Q: What does hybrid DFT (HSE06) give for Mg5CdO6 (space group P-3m1)?
A: The computed E_g^dir is 4.123 eV.

Task: estimate the hybrid DFT (HSE06) result for CsCl-type potassium hydride ((001) biaxial strain, ε_∥ = +2.4%, ε_⊥ = 0).
Answer: computed E_g^dir 4.724 eV, ΔE vs. the undeformed cell 3.226 meV/atom and average in-plane stress (σ_xx + σ_yy)/2 (tensile > 0) 1.172 GPa

Task: estimate the SCAN+rVV10 result for AlGa3N2P2 (space group Cm).
Answer: computed E_g^dir 0.481 eV

Measurements on unstrained MgZn3Te4 (alloy, F-43m) find a band gap of 2.4 eV (UV-vis-NIR transmittance).
Q: What does GW (G₀W₀@PBE) give for MgZn3Te4 (space group P-43m) (-3% biaxial strain in the (110) plane)?
A: The computed E_g^dir is 2.172 eV.

Q: What does DFT (LDA) give for SrCdNBr (space group R-3m)?
A: The computed E_g^dir is 1.208 eV.

Q: What does TASK give for CaF2N2Sr3 (space group R-3m)?
A: The computed E_g^dir is 3.200 eV.

Task: estimate the SOGGA11-X result for OTeZr (space group P4/nmm).
Answer: computed E_g^dir 3.262 eV

Task: estimate the hybrid DFT (HSE06) result for InAl4Sb5 (space group I-4).
Answer: computed E_g^dir 1.782 eV

Q: What does M05 give for MgIn2O4 (magnesium indium oxide) (space group Fd-3m) (cell parameters taken from CdIn2O4)?
A: The computed E_g^dir is 4.103 eV.

Task: estimate the RS-DDH+SOC result for HfSiO4 (hafnium silicate) (space group I41/amd).
Answer: computed E_g^dir 8.607 eV

Task: estimate the DD-r2SCANH result for Al2MgO6Ti (space group R-3).
Answer: computed E_g^dir 6.596 eV

Q: What does hybrid DFT (HSE06) give for ZnMg3S3Se (space group R3m) (+0.5% biaxial strain in the (11-20) plane)?
A: The computed E_g^dir is 3.265 eV.

Task: estimate the r2SCAN50 result for Ag2HgTe4Zr (space group I-42m).
Answer: computed E_g^dir 3.425 eV

Q: What does evGW0@r2SCAN give for CdMgS4Zn2 (space group P-42m)?
A: The computed E_g^dir is 3.622 eV.

Q: What does hybrid DFT (HSE06) give for AcAgOSe (space group P4/nmm) (under biaxial strain of +1.5% in the (110) plane)?
A: The computed E_g^dir is 1.920 eV.

Q: What does hybrid DFT (HSE06) give for Au2Se3Si (space group Cc)?
A: The computed E_g^dir is 2.043 eV.

Q: What does hybrid DFT (HSE06) give for Br3Ca3P (space group Pm-3m) (ε_[001] = -1%, uniaxial)?
A: The computed E_g^dir is 2.475 eV.

Task: estimate the r2SCANh result for AlTe (space group R3m) (at 4 GPa).
Answer: computed E_g^dir 2.901 eV

Task: estimate the DD-RSH-CAM result for CdTe5Zn4 (space group P3m1).
Answer: computed E_g^dir 2.170 eV

Q: What does hybrid DFT (HSE06) give for S2TeZn3 (space group I-4m2) (under biaxial strain of +1.2% in the (001) plane)?
A: The computed E_g^dir is 2.165 eV, the ΔE vs. the undeformed cell is 1.453 meV/atom and the average in-plane stress (σ_xx + σ_yy)/2 (tensile > 0) is 0.973 GPa.

Measurements on unstrained SiO2 (P42/mnm) find an optical gap of 8.75 eV (single crystal, 290 K, optical absorption threshold).
Task: estimate the hybrid DFT (HSE06) result for beta-cristobalite silica (space group I-42d) (under biaxial strain of +3% in the (110) plane).
Answer: computed E_g^dir 7.306 eV, ΔE vs. the undeformed cell 7.637 meV/atom and average in-plane stress (σ_xx + σ_yy)/2 (tensile > 0) 2.611 GPa

Q: What does hybrid DFT (HSE06) give for RbS2Y (space group P-3m1) (cell parameters taken from RbScS2)?
A: The computed E_g^dir is 3.512 eV.

In experiments on MgSe (zincblende, F-43m), the band gap is 4.0 eV.
Task: estimate the hybrid DFT (HSE06) result for NiAs-type magnesium selenide.
Answer: computed E_g^dir 3.431 eV

Task: estimate the DFT (LDA) result for AsB3PSb (space group Cm) (ε_[100] = -1.6%, uniaxial).
Answer: computed E_g^dir 1.063 eV